[r2SCAN] WZ AlAs, uniaxially strained by +1.2% along [0001]: lowest optical phonon frequency at Γ (imaginary shown as negative) = 78.21 cm⁻¹, orientation-averaged phonon thermal conductivity at 300 K = 89.25 W/mK, κL perpendicular to c at 300 K = 89.67 W/mK, c-axis lattice thermal conductivity at 300 K = 88.43 W/mK, isotropic average of the lattice thermal conductivity tensor at 300 K in the absence of isotopic disorder = 89.25 W/mK; vs expt.: unstrained AlAs (zincblende, F-43m): thermal conductivity 0.8 W/(cm K), thermal conductivity 91 W/(m K) (298 K)
[PBEsol] Y₂Ni₂Te in P6̄m2, No. 187: lowest optical phonon frequency at Γ (imaginary shown as negative) = 86.39 cm⁻¹
[r2SCAN] Ta₃CrMo₂ in P4/mmm, No. 123: lowest optical phonon frequency at Γ (imaginary shown as negative) = 63.30 cm⁻¹
[LDA] Li₃PS₄ in I4̄2m, No. 121, in the Li₃PSe₄ lattice: lowest optical phonon frequency at Γ (imaginary shown as negative) = 98.14 cm⁻¹, average electronic part of the relative permittivity = 4.122, direction-averaged n(0) = 2.030, optical anisotropy Δn (ne − no) = 0.046
[HSE06+D3] MgSnO₂ in I4mm, No. 107: lowest optical phonon frequency at Γ (imaginary shown as negative) = 221.2 cm⁻¹
[HSE06] Na₂CdSiS₃Te in Cm, No. 8: lowest optical phonon frequency at Γ (imaginary shown as negative) = 54.62 cm⁻¹
[r2SCAN] Zn5S3Te2 in C2, -3% uniaxial strain along [010]: lowest optical phonon frequency at Γ (imaginary shown as negative) = 76.14 cm⁻¹
[rev-vdW-DF2] SiP in R3̄m, No. 166, at a pressure of 1.5 GPa: lowest optical phonon frequency at Γ (imaginary shown as negative) = 105.5 cm⁻¹
[r2SCAN] LaIrZn in P6̄m2, No. 187, uniaxially strained by +2.4% along [11̄00]: lowest optical phonon frequency at Γ (imaginary shown as negative) = 62.01 cm⁻¹
[HSE06] Sc₂Ti₄C₃ in C2/m, No. 12: lowest optical phonon frequency at Γ (imaginary shown as negative) = 177.4 cm⁻¹
[PBEsol] BaMg3S4 in P63/mmc: lowest optical phonon frequency at Γ (imaginary shown as negative) = 39.77 cm⁻¹, average electronic part of the relative permittivity = 5.866, direction-averaged n(0) = 2.422, optical anisotropy Δn (ne − no) = 0.096
[PET-MAD-S 1.6+D3(BJ) (machine-learned potential)] Bi₃SbSe₃Te₃ in R3m, No. 160: lowest optical phonon frequency at Γ (imaginary shown as negative) = 17.15 cm⁻¹
[r2SCAN] BaSrSn₂Te₄ in P2/m, No. 10: lowest optical phonon frequency at Γ (imaginary shown as negative) = 27.28 cm⁻¹, average electronic part of the relative permittivity = 10.03, direction-averaged n(0) = 3.167
[r2SCAN] YbMg2Sb2 in P-3m1: lowest optical phonon frequency at Γ (imaginary shown as negative) = 83.73 cm⁻¹
[PBEsol] ZnInGaGeN₄ in Pm, No. 6, in the ZnInGaSnN₄ lattice: lowest optical phonon frequency at Γ (imaginary shown as negative) = 105.8 cm⁻¹
[SevenNet-l3i5 (machine-learned potential)] Sb₃As in R3̄m, No. 166: lowest optical phonon frequency at Γ (imaginary shown as negative) = 47.51 cm⁻¹
[PBEsol] Ti₃Ni in Pm3̄n, No. 223: lowest optical phonon frequency at Γ (imaginary shown as negative) = 148.0 cm⁻¹
[HSE06] NbSi₂ in Cmcm, No. 63: lowest optical phonon frequency at Γ (imaginary shown as negative) = 106.9 cm⁻¹
[PET-OMat-S (machine-learned potential)] MnFeZn₂ in Fm3̄m, No. 225: lowest optical phonon frequency at Γ (imaginary shown as negative) = 167.2 cm⁻¹
[PBEsol] Cd3Al2Te6 in R3: lowest optical phonon frequency at Γ (imaginary shown as negative) = 34.25 cm⁻¹, average electronic part of the relative permittivity = 8.069, direction-averaged n(0) = 2.841
[PET-MAD-S 1.6+D3(BJ) (machine-learned potential)] YHBr₂ in P6₃/mmc, No. 194, (0001) plane strained biaxially by +1.2%: lowest optical phonon frequency at Γ (imaginary shown as negative) = 19.40 cm⁻¹
[MACE-MPA-0 (machine-learned potential)] Pb5S4Te in P3m1: lowest optical phonon frequency at Γ (imaginary shown as negative) = 11.04 cm⁻¹
[PET-OMat-S (machine-learned potential)] Zn₂ScSn in P4/mmm, No. 123: lowest optical phonon frequency at Γ (imaginary shown as negative) = 77.81 cm⁻¹
[r2SCAN] SrInClBr2 in P21/m, -2.4% biaxial strain in the (001) plane: lowest optical phonon frequency at Γ (imaginary shown as negative) = 28.42 cm⁻¹, average electronic part of the relative permittivity = 3.626, direction-averaged n(0) = 1.904
[r2SCAN] phenacite-type Ge₃N₄, shear strain of +3.6% between the [11̄00] and [112̄0] directions: lowest optical phonon frequency at Γ (imaginary shown as negative) = 112.1 cm⁻¹, average electronic part of the relative permittivity = 4.785, direction-averaged n(0) = 2.188; vs expt.: unstrained Ge3N4 (Fd-3m): refractive index 2.4 (Brillouin scattering combined with laser ultrasonics)
[PBEsol] Y₅SbP₄ in Immm, No. 71: lowest optical phonon frequency at Γ (imaginary shown as negative) = 72.10 cm⁻¹
[PET-MAD-S 1.6 (machine-learned potential)] CdPb₄S₂Se₃ in Imm2, No. 44: lowest optical phonon frequency at Γ (imaginary shown as negative) = -60.67 cm⁻¹
[PBEsol] MoAgZn₂ in P4/mmm, No. 123: lowest optical phonon frequency at Γ (imaginary shown as negative) = 83.02 cm⁻¹
[MACE-MPA-0 (machine-learned potential)] Cd₄Hg₂S₄TeSe in P1, No. 1, (001) plane strained biaxially by +1.5%: lowest optical phonon frequency at Γ (imaginary shown as negative) = 25.57 cm⁻¹
[HSE06] BaAsH in P2₁/m, No. 11: lowest optical phonon frequency at Γ (imaginary shown as negative) = 51.58 cm⁻¹
[r2SCAN] GaAl₅PAs₅ in P3m1, No. 156, (0001) plane strained biaxially by +1.2%: lowest optical phonon frequency at Γ (imaginary shown as negative) = 45.33 cm⁻¹, average electronic part of the relative permittivity = 8.572, direction-averaged n(0) = 2.928
[MACE-MPA-0 (machine-learned potential)] La₂Pd₂O₃N in Fmmm, No. 69, in the La₂Ni₂O₃N lattice: lowest optical phonon frequency at Γ (imaginary shown as negative) = -227.7 cm⁻¹